DFT results

| crystal | space group | system | experimental value | theory | remark | result |
|---|---|---|---|---|---|---|
| HfScV2Al4Sb4 | C222 | superlattice with 2/2 periodicity | - | PBEsol | - | density 6.884 g/cm³; mean distance to the nearest neighbour 2.758 Å; lattice constant a 5.306 Å; lattice constant b 9.263 Å; lattice constant c 18.07 Å; mean distance from Sc to its 10 nearest neighbours 2.917 Å |
| TiPtSe2Te2 | P3m1 | 1 + 1 superlattice | - | PBEsol | - | density 7.878 g/cm³; mean distance to the nearest neighbour 2.603 Å; lattice constant a 3.767 Å; lattice constant c 11.25 Å; mean distance from Pt to its 6 nearest neighbours 2.576 Å; mean distance from Ti to its 6 nearest neighbours 2.679 Å |
| LaYCF | R-3m | superlattice with 4/4 periodicity | - | PBEsol | - | density 6.197 g/cm³; mean distance to the nearest neighbour 2.523 Å; lattice constant a 3.622 Å; lattice constant c 73.25 Å; mean distance from La to its 6 nearest neighbours 2.682 Å; mean distance from Y to its 6 nearest neighbours 2.509 Å |
| Li4Ag2BiSb | P-4m2 | 2 + 2 superlattice | - | r2SCAN | - | density 6.363 g/cm³; mean distance to the nearest neighbour 2.879 Å; lattice constant a 4.726 Å; lattice constant c 13.42 Å; mean distance from Bi to its 8 nearest neighbours 2.931 Å; mean distance from Sb to its 8 nearest neighbours 2.865 Å |
| MgVAsP | P-6m2 | 2 + 2 superlattice | - | PBE | - | density 4.388 g/cm³; mean distance to the nearest neighbour 2.522 Å; lattice constant a 3.468 Å; lattice constant c 13.17 Å; mean distance from As to its 7 nearest neighbours 2.713 Å; mean distance from P to its 7 nearest neighbours 2.576 Å |
| SnGeSeS | Pm | - | - | r2SCAN+rVV10 | - | density 5.193 g/cm³; mean distance to the nearest neighbour 2.560 Å; lattice constant a 4.532 Å; lattice constant b 3.873 Å; lattice constant c 11.02 Å; β of the conventional cell 90.14 ° |
| Na2TaNbO6 | Pmm2 | 1 + 1 superlattice | - | r2SCAN | - | density 5.580 g/cm³; mean distance to the nearest neighbour 2.033 Å; lattice constant a 3.929 Å; lattice constant b 5.589 Å; lattice constant c 5.636 Å; mean distance from Nb to its 6 nearest neighbours 1.983 Å |
| Al4P2AsSb | Cm | - | - | PBEsol | - | density 3.296 g/cm³; mean distance to the nearest neighbour 2.418 Å; lattice constant a 13.37 Å; lattice constant b 4.024 Å; lattice constant c 6.971 Å; β of the conventional cell 100.0 ° |
| Sn2SiGeC4 | P-4m2 | 1 + 1 superlattice | - | PBEsol | - | density 6.009 g/cm³; mean distance to the nearest neighbour 2.013 Å; lattice constant a 3.344 Å; lattice constant c 9.541 Å; mean distance from Si to its 4 nearest neighbours 1.939 Å; mean distance from Ge to its 4 nearest neighbours 1.999 Å |
| Ru4CuNi | P-3m1 | superlattice with 2/2 periodicity | - | PBEsol | - | density 11.40 g/cm³; mean distance to the nearest neighbour 2.591 Å; lattice constant a 2.642 Å; lattice constant c 25.38 Å; mean distance from Ni to its 12 nearest neighbours 2.618 Å; mean distance from Cu to its 12 nearest neighbours 2.646 Å |
| Nb6AlGa | Pm-3 | superlattice with 1/1 periodicity | - | PBEsol | - | density 8.054 g/cm³; mean distance to the nearest neighbour 2.612 Å; lattice constant a 5.128 Å; mean distance from Ga to its 12 nearest neighbours 2.875 Å; mean distance from Al to its 12 nearest neighbours 2.858 Å |
| Hg2TeSe | P3m1 | superlattice with 4/4 periodicity | - | r2SCAN | - | density 7.737 g/cm³; mean distance to the nearest neighbour 2.749 Å; lattice constant a 4.515 Å; lattice constant c 29.55 Å; mean distance from Se to its 4 nearest neighbours 2.718 Å; mean distance from Te to its 4 nearest neighbours 2.820 Å |
| Al2AsP | P4/mmm | superlattice with 1/1 periodicity | - | PBE | - | density 3.799 g/cm³; mean distance to the nearest neighbour 2.588 Å; lattice constant a 3.674 Å; lattice constant c 5.177 Å; mean distance from P to its 6 nearest neighbours 2.595 Å; mean distance from As to its 6 nearest neighbours 2.595 Å |
| Cu2ScGaO4 | P-3m1 | 1 + 1 superlattice | - | PBEsol | - | density 5.383 g/cm³; mean distance to the nearest neighbour 1.884 Å; lattice constant a 3.092 Å; lattice constant c 11.39 Å; mean distance from Sc to its 6 nearest neighbours 2.079 Å; mean distance from Ga to its 6 nearest neighbours 2.032 Å |
| NbCr2RuCN | Pm | superlattice with 2/2 periodicity | - | PBE | - | density 8.029 g/cm³; lattice constant a 6.117 Å; lattice constant b 3.083 Å; lattice constant c 7.107 Å |
| PtTeSe | P3m1 | - | - | PBEsol | - | density 10.18 g/cm³; mean distance to the nearest neighbour 2.599 Å; lattice constant a 3.915 Å; lattice constant c 4.934 Å; mean distance from Pt to its 6 nearest neighbours 2.611 Å |
| Al2B2N2AsP | P-6m2 | superlattice with 3/3 periodicity | - | PBE+D3(BJ) | - | density 3.007 g/cm³; mean distance to the nearest neighbour 1.854 Å; lattice constant a 3.206 Å; lattice constant c 38.99 Å; mean distance from As to its 3 nearest neighbours 1.865 Å; mean distance from P to its 3 nearest neighbours 1.851 Å |
| BaSrZr2O6 | P4/mmm | - | - | PBEsol | - | density 5.815 g/cm³; mean distance to the nearest neighbour 2.243 Å; lattice constant a 4.158 Å; lattice constant c 8.315 Å; mean distance from Zr to its 6 nearest neighbours 2.079 Å |
| FeW | P4/nmm | superlattice with 2/2 periodicity | - | PBEsol | not the ground state | density 14.98 g/cm³; mean distance to the nearest neighbour 2.531 Å; lattice constant a 3.041 Å; lattice constant c 5.745 Å; mean distance from W to its 8 nearest neighbours 2.632 Å; mean distance from Fe to its 8 nearest neighbours 2.542 Å |
| HfZrV4 | F-43m | superlattice with 1/1 periodicity | - | r2SCAN | - | density 8.048 g/cm³; mean distance to the nearest neighbour 2.733 Å; lattice constant a 7.311 Å; mean distance from Zr to its 16 nearest neighbours 3.065 Å; mean distance from Hf to its 16 nearest neighbours 3.065 Å |
| CsRbCu2S4 | Amm2 | superlattice with 3/3 periodicity | - | r2SCAN | - | density 2.910 g/cm³; mean distance to the nearest neighbour 2.509 Å; lattice constant a 19.91 Å; lattice constant b 6.020 Å; lattice constant c 13.53 Å; mean distance from Cs to its 8 nearest neighbours 3.590 Å |
| Ni2Pt2GeSi3 | Pm | superlattice with 1/1 periodicity | - | PBEsol | - | density 10.06 g/cm³; mean distance to the nearest neighbour 2.345 Å; lattice constant a 5.315 Å; lattice constant b 3.508 Å; lattice constant c 5.880 Å; β of the conventional cell 90.30 ° |
| AlInB2Sb4 | P-4m2 | 2 + 2 superlattice | - | r2SCAN | - | density 5.445 g/cm³; mean distance to the nearest neighbour 2.458 Å; lattice constant a 4.051 Å; lattice constant c 24.17 Å; mean distance from In to its 4 nearest neighbours 2.757 Å; mean distance from Al to its 4 nearest neighbours 2.623 Å |
| Mn2Al2SiGe | P4mm | superlattice with 1/1 periodicity | - | PBEsol | - | density 5.226 g/cm³; mean distance to the nearest neighbour 2.454 Å; lattice constant a 3.818 Å; lattice constant c 5.766 Å; mean distance from Ge to its 9 nearest neighbours 2.582 Å; mean distance from Si to its 9 nearest neighbours 2.555 Å |
| orthorhombic SnSe | Pnma | - | density = 6.18 g/cm³ (orthorhombic), a = 11.5, b = 4.1, c = 4.4 Å (orthorhombic, Pnma setting, powder X-ray diffraction, on the paper's own axes) | rev-vdW-DF2 | - | density 6.001 g/cm³; mean distance to the nearest neighbour 2.777 Å; lattice constant a 11.71 Å; lattice constant b 4.208 Å; lattice constant c 4.439 Å; mean distance from Se to its 3 nearest neighbours 2.814 Å |
| MoGeSi | Cmmm | - | - | r2SCAN | - | density 7.658 g/cm³; mean distance to the nearest neighbour 2.619 Å; lattice constant a 4.618 Å; lattice constant b 8.006 Å; lattice constant c 4.614 Å; mean distance from Mo to its 10 nearest neighbours 2.661 Å |
| YScIn2Al2N6 | P3m1 | superlattice with 1/1 periodicity | - | PBEsol | - | density 6.186 g/cm³; mean distance to the nearest neighbour 2.203 Å; lattice constant a 3.177 Å; lattice constant c 15.40 Å; mean distance from Sc to its 6 nearest neighbours 2.229 Å; mean distance from Y to its 6 nearest neighbours 2.325 Å |
| Nb4CNO2 | R-3m | 1 + 1 superlattice | - | PBEsol | - | density 8.031 g/cm³; mean distance to the nearest neighbour 2.174 Å; lattice constant a 3.190 Å; lattice constant c 30.24 Å; mean distance from C to its 6 nearest neighbours 2.142 Å; mean distance from N to its 6 nearest neighbours 2.119 Å |
| Al2Ga2P2AsSb | Cm | superlattice with 2/2 periodicity | - | PBEsol | - | density 4.101 g/cm³; mean distance to the nearest neighbour 2.409 Å; lattice constant a 13.33 Å; lattice constant b 4.016 Å; lattice constant c 6.948 Å; β of the conventional cell 100.1 ° |
| La2AlGaO6 | P4/mmm | superlattice with 2/2 periodicity | - | PBEsol | - | density 7.011 g/cm³; mean distance to the nearest neighbour 2.055 Å; lattice constant a 3.820 Å; lattice constant c 15.28 Å; mean distance from Al to its 6 nearest neighbours 1.894 Å; mean distance from Ga to its 6 nearest neighbours 1.926 Å |
| WMoP2Sb2 | Cm | - | - | r2SCAN | - | density 8.890 g/cm³; mean distance to the nearest neighbour 2.486 Å; lattice constant a 12.13 Å; lattice constant b 3.240 Å; lattice constant c 5.566 Å; β of the conventional cell 91.35 ° |
| Ni4Co | I4/m | - | - | PBEsol | - | density 9.411 g/cm³; mean distance to the nearest neighbour 2.438 Å; lattice constant a 5.477 Å; lattice constant c 3.456 Å; mean distance from Ni to its 8 nearest neighbours 2.444 Å |